Task: estimate the GGA-PBEsol result for a (100)-oriented slab of AlMnGe (film thickness ~8 Å).
Answer: cell parameter a 3.847 angstrom, lattice parameter b 5.835 angstrom, ⟨dNN⟩ 2.479 angstrom and thickness between the outermost atoms 6.108 angstrom

Task: estimate the PBE+D3(BJ) result for a bismuth substitutional on selenium (site 3 of 3) in Pt3SSe3Te2 (space group P3m1) (1 out of 12).
Answer: cell parameter a 3.860 angstrom, c lattice constant 14.72 angstrom, mean dopant–neighbour distance over the 3 closest atoms 2.736 angstrom and lattice volume change on a per-atom basis 1.615 %

Task: estimate the GGA-PBE result for zinc-blende InAs.
Answer: cell parameter a 6.174 angstrom
When it is measured, a = 6.06 Å (cubic).

Q: What does GGA-PBEsol give for an oxygen substitutional on nitrogen (site 3 of 4) in Sc7YN8 (space group C2/m) (6.25% O-doped)?
A: The cell parameter a is 20.92 angstrom, the lattice parameter b is 3.193 angstrom, the c lattice constant is 5.528 angstrom, the mean dopant–neighbour distance over the 6 closest atoms is 2.303 angstrom and the lattice volume change on a per-atom basis is -0.322 %.

Task: estimate the GGA-PBE result for AlCu3 (space group P4/mmm).
Answer: cell parameter a 3.708 angstrom and c lattice constant 3.676 angstrom

Task: estimate the GGA-PBE result for Mg substituting for Zn in Ag3Zn2 (space group R-3m) (1 in 14).
Answer: cell parameter a 2.913 angstrom, c lattice constant 34.55 angstrom, mean dopant–neighbour distance over the 12 closest atoms 2.883 angstrom and lattice volume change on a per-atom basis 0.742 %

Task: estimate the LDA result for 6H-ZnS (space group P63mc).
Answer: cell parameter a 3.734 angstrom and c lattice constant 18.33 angstrom
Measurements on ZnS (P63mc) find a = 3.82, c = 18.72 Å (6H).

Q: What does GGA-PBEsol give for Hf6C5 (space group C2/m)?
A: The cell parameter a is 5.648 angstrom, the lattice parameter b is 9.766 angstrom, the c lattice constant is 5.651 angstrom, the mass per unit volume is 12.78 g/cm3, the ⟨dNN⟩ is 2.231 angstrom and the β (conventional cell) is 109.5 °.

Task: estimate the GGA-PBEsol result for Pb substituting for Ta in TaVC2 (space group R-3m) (1 in 7).
Answer: cell parameter a 3.074 angstrom, c lattice constant 14.94 angstrom, mean dopant–neighbour distance over the 6 closest atoms 2.314 angstrom and lattice volume change on a per-atom basis 3.017 %

Task: estimate the rev-vdW-DF2 result for InI (space group Cmcm).
Answer: cell parameter a 4.789 angstrom, lattice parameter b 12.79 angstrom and c lattice constant 4.835 angstrom
Experimentally, InI (Cmcm) has a = 4.763, b = 12.781, c = 4.909 Å (diffraction, on the paper's own axes).

Q: What does GGA-PBEsol give for Ni2CuAl (space group Pmm2)?
A: The cell parameter a is 2.605 angstrom, the lattice parameter b is 3.459 angstrom, the c lattice constant is 5.026 angstrom, the mass per unit volume is 7.623 g/cm3, the ⟨dNN⟩ is 2.470 angstrom and the Ni–neighbour distance averaged over the 12 closest atoms is 2.516 angstrom.

Q: What does LDA give for ordered AlP0.5As0.5 (space group P-4m2)?
A: The cell parameter a is 3.913 angstrom and the c lattice constant is 5.536 angstrom.

Q: What does GGA-PBEsol give for SnHfO4 (space group Cmmm) (-0.8% biaxial strain in the (010) plane, {110} in the parent tetragonal cell)?
A: The cell parameter a is 6.720 angstrom, the lattice parameter b is 6.857 angstrom and the c lattice constant is 3.169 angstrom.

Q: What does GGA-PBEsol give for ordered Hg0.25Zn0.75S (space group P-4m2) (at a (001) biaxial strain of +1.2%, indices referred to the ordered structure's axes)?
A: The cell parameter a is 3.903 angstrom and the c lattice constant is 10.91 angstrom.

Q: What does r²SCAN give for a molybdenum substitutional on titanium in HfTiCN (space group I-4m2) (1 out of 8)?
A: The cell parameter a is 4.447 angstrom, the c lattice constant is 8.927 angstrom, the mean dopant–neighbour distance over the 6 closest atoms is 2.270 angstrom and the lattice volume change on a per-atom basis is 0.069 %.

Task: estimate the r²SCAN result for Ti substituting for Nb in Nb2CIn MAX phase (space group P63/mmc) (1 in 16).
Answer: cell parameter a 3.180 angstrom, c lattice constant 14.41 angstrom, mean dopant–neighbour distance over the 3 closest atoms 2.138 angstrom and lattice volume change on a per-atom basis -0.386 %

Task: estimate the GGA-PBE result for a phosphorus substitutional on carbon (next to 3 Si and 1 Sn) in ordered Sn0.5Si0.5C (space group P63mc) (1 out of 16).
Answer: cell parameter a 3.385 angstrom, c lattice constant 11.14 angstrom, mean dopant–neighbour distance over the 4 closest atoms 2.351 angstrom and lattice volume change on a per-atom basis 3.517 %

Q: What does GGA-PBEsol give for Fe3Co2Ni (space group P4/mmm)?
A: The cell parameter a is 2.848 angstrom, the c lattice constant is 8.218 angstrom, the mass per unit volume is 8.574 g/cm3, the ⟨dNN⟩ is 2.431 angstrom and the shortest interatomic distance is 2.426 angstrom.

Q: What does GGA-PBEsol give for ordered Cd0.25Mg0.5Zn0.25O (space group Amm2)?
A: The cell parameter a is 3.331 angstrom, the lattice parameter b is 7.886 angstrom and the c lattice constant is 8.210 angstrom.

Q: What does r²SCAN give for ordered Sc0.5Al0.5N (space group P4/mmm)?
A: The cell parameter a is 3.045 angstrom and the c lattice constant is 4.319 angstrom.

Q: What does GGA-PBEsol give for TiZrHfN3 (space group Imm2)?
A: The cell parameter a is 3.137 angstrom, the lattice parameter b is 4.438 angstrom and the c lattice constant is 9.399 angstrom.

Q: What does GGA-PBE give for Al3Ag (space group P4/mmm) ((001) biaxial strain, ε∥ = -1%)?
A: The cell parameter a is 2.860 angstrom and the c lattice constant is 8.045 angstrom.

Q: What does GGA-PBE give for HfGeO4 (space group Cmmm)?
A: The cell parameter a is 6.580 angstrom, the lattice parameter b is 6.716 angstrom, the c lattice constant is 3.077 angstrom, the mass per unit volume is 7.696 g/cm3, the ⟨dNN⟩ is 1.960 angstrom and the shortest interatomic distance is 1.915 angstrom.

Q: What does GGA-PBEsol give for a lead substitutional on gallium (site 1 of 2) in ordered Ga0.5Al0.5N (space group P3m1) (25% Pb-doped)?
A: The cell parameter a is 3.190 angstrom, the c lattice constant is 10.64 angstrom and the lattice volume change on a per-atom basis is 7.348 %.